Benchmark for NiP4O11 (P-1)

Volume: calculated: r2SCAN+U 12.23 Å³/atom | lab: 12.17 Å³/atom (diffraction)